According to mBEEF, Ba$_2$Zn$_2$SiAl (space group P$\bar{6}$m2) (remark: doubtful: it includes the strain energy of another functional's geometry) has a formation enthalpy of -0.29 eV atom⁻¹.

At the HSE level, NiHf$_2$La (space group P4/mmm) shows a formation enthalpy of 0.06 eV atom⁻¹.

According to r²SCAN, GaCuRhCa$_2$ (space group Imm2) has a formation enthalpy of -0.49 eV atom⁻¹.

At the rVV10 level, Zn$_7$Se$_2$Te$_5$ (space group R3m) (remark: doubtful: it includes the strain energy of another functional's geometry) shows a formation enthalpy of -0.47 eV atom⁻¹.

According to r2SCAN+rVV10, SnPdZr (space group P6$_3$/mmc) has a formation enthalpy of -0.74 eV atom⁻¹.

According to PET-OMat-S+D3(BJ) (machine-learned potential), Na$_3$H$_3$I$_2$ClBr$_3$ (space group Cm) has a formation enthalpy of -1.03 eV atom⁻¹.

At the r²SCAN level, Sn$_3$SiO$_8$ (space group R$\bar{3}$) shows a formation enthalpy of -1.93 eV atom⁻¹.

At the r2SCAN+rVV10 level, GaNiHf$_2$ (space group P4/mmm) shows a formation enthalpy of -0.39 eV atom⁻¹.

According to MACE-MPA-0 (machine-learned potential), BaSbO$_3$ (space group R3) has a formation enthalpy of -2.07 eV atom⁻¹.

According to TM, InPbN (space group P4/nmm) has a formation enthalpy of 0.45 eV atom⁻¹.

At the GGA-PBEsol level, In4P2AsSb (space group P-4m2) shows a formation enthalpy of -0.14 eV atom⁻¹.

According to DFT-LDA, In$_2$Ti$_5$Hf$_3$ (space group C2) (remark: doubtful: it includes the strain energy of another functional's geometry) has a formation enthalpy of -0.05 eV atom⁻¹.

According to rev-vdW-DF2, Ga$_3$ZnZr$_2$ (space group R$\bar{3}$m) has a formation enthalpy of -0.50 eV atom⁻¹.

According to GGA-PBEsol, ZnPtSr (space group P$\bar{6}$m2) has a formation enthalpy of -0.63 eV atom⁻¹.

At the SevenNet-l3i5+D3(BJ) (machine-learned potential) level, MgGeN$_2$ (magnesium germanium nitride) (space group Cm) shows a formation enthalpy of -0.64 eV atom⁻¹.

At the HSE level, InAgSSe (space group Cc) shows a formation enthalpy of -0.56 eV atom⁻¹.

According to r²SCAN, Hf$_2$Si (dihafnium silicide) (space group I4/mcm) has a formation enthalpy of -0.79 eV atom⁻¹. Measurements on Hf2Si (I4/mcm) find a formation enthalpy of -190 kJ/mol, or -0.65 eV/atom (298 K).

At the vdW-DF level, SrPbO$_3$ (strontium plumbate) (space group C2/m) shows a formation enthalpy of -1.87 eV atom⁻¹. Measurements on SrPbO3 (Pnma) find a formation enthalpy of -949.4 kJ/mol (powder, 298.15 K, isoperibol solution calorimetry in 6M HCl).

According to r²SCAN, Sc$_4$ZnAs$_4$S (space group R3m) has a formation enthalpy of -1.06 eV atom⁻¹.

At the HSE level, CdMg$_3$O$_4$ (space group Pmmm) shows a formation enthalpy of -2.28 eV atom⁻¹.

According to optB88-vdW, Mo$_2$Ta$_2$CN (space group Imm2) (remark: doubtful: it includes the strain energy of another functional's geometry) has a formation enthalpy of -0.51 eV atom⁻¹.

At the WC level, MgBa$_2$O$_3$ (space group P$\bar{3}$m1) shows a formation enthalpy of -2.36 eV atom⁻¹.

At the PET-MAD-S 1.6 (machine-learned potential) level, Rh$_4$TiMg$_3$ (space group R$\bar{3}$m) shows a formation enthalpy of -0.71 eV atom⁻¹.

At the DFT-LDA level, Li$_3$Na$_5$O$_4$ (space group P$\bar{4}$3m) shows a formation enthalpy of -1.59 eV atom⁻¹.